DFT results

[r²SCAN] cubic SrSi2: density = 3.41 g/cc, energy relative to competing phases = -31 meV per atom, E_coh per atom = 4.13 eV/atom, DOS at the Fermi level = 0.11 per eV per atom [experiment: density 3.35 g/cm³ (cubic)]
[r2SCAN+rVV10, harmonic] cubic TiRb2F6 (space group Fm-3m): lowest optical phonon frequency ω_opt(Γ) in r2SCAN (< 0 if imaginary) = 72 cm^-1, r2SCAN wavenumber of the highest optical mode at Γ excluding the non-analytical term = 602 cm^-1, softest cell-doubling zone-boundary phonon in r2SCAN (imaginary frequencies given as negative) = 37 cm^-1, largest imaginary phonon frequency (r2SCAN, given as negative, 0 if none) = 0 cm^-1, maximum phonon frequency (r2SCAN) = 663 cm^-1, first moment of the normalized r2SCAN phonon density of states = 244 cm^-1
[r²SCAN] Mg2BaLi2Ge2 (space group R-3m): ΔEf = -0.51 eV/atom
[r2SCAN+rVV10] AlGaTe3 (space group C2/m): volume per atom = 34.6 Å3/atom
[r2SCAN+rVV10] NiK2Cl6 (space group Fm-3m): volume per atom = 23.5 Å3/atom
[r2SCAN+rVV10] Hf3N3SeCl (space group R-3m): density = 9.19 g/cc, energy relative to competing phases = 10 meV per atom, E_coh per atom = 6.84 eV/atom
[r2SCAN, of the electrons alone, at long wavelengths] Ba2HfO4 (space group I4/mmm): real part of the refractive index = 2.018, birefringence magnitude = 0.026
[PBEsol] Ti2ScAgTe6 (space group P-31m): isochoric thermal pressure coefficient γV at 300 K calculated with PBEsol = 2.24 MPa/K
[diffusion Monte Carlo on cohesion (with LDA's fixed nodes)] BeCaPH (space group P3m1): E_coh (DMC) = 3.59 eV/atom
[PBE] ErTmPdPt (space group F-43m): volume per atom = 20.7 Å3/atom
[r2SCAN+rVV10] CdRb6O4 (space group P63mc): density = 4.75 g/cc, energy relative to competing phases = -44 meV per atom, E_coh per atom = 2.85 eV/atom
[r2SCAN+rVV10] Tl3SbSe3 (space group R3m): calculated energy band gap = 1.25 eV
[r²SCAN] AgFeS2 (space group I-42d): volume per atom = 20.8 Å3/atom [experiment: volume 20.62 Å³/atom (diffraction)]
[HSE06] K3BAs2 (space group C2/c): calculated direct band gap = 2.39 eV
[r²SCAN] ScSrCl5 (space group P21/c): density = 2.66 g/cc, energy relative to competing phases = 27 meV per atom, E_coh per atom = 4.35 eV/atom
[r²SCAN] ZrO2 (space group P42/nmc): electronic dielectric constant = 5.07, min ω_opt(Γ) = 102 cm^-1, max. Gamma-point phonon frequency (incl. LO/TO splitting) = 745 cm^-1 [experiment: electronic permittivity 4.9 (tetragonal, average over directions)]
[r2SCAN+rVV10] BaAg2S2 (space group I4/mmm): volume per atom = 22.3 Å3/atom [experiment: BaAg2S2 (P-3m1): volume 23.97 Å³/atom (diffraction)]
[PBE] Mn3Co3SiAs2 (space group P-62m): volume per atom = 12.6 Å3/atom
[r2SCAN+rVV10] RuOCl2F (space group Immm): volume per atom = 20.2 Å3/atom
[HSEsol] KInTe2 (space group I4/mcm): ΔEf = -0.83 eV/atom
[r²SCAN] MnCo2CaO6 (space group P63/m): volume per atom = 11.3 Å3/atom
[r²SCAN] Pb2Hf3C2 (space group P-3m1), spin polarization neglected: volume per atom = 18.9 Å3/atom
[PBE] CrTi2H6 (space group I4/mmm): ΔEf = -0.32 eV/atom
[optB86b-vdW] SrTlF5 (space group P4/mmm): volume per atom = 13.1 Å3/atom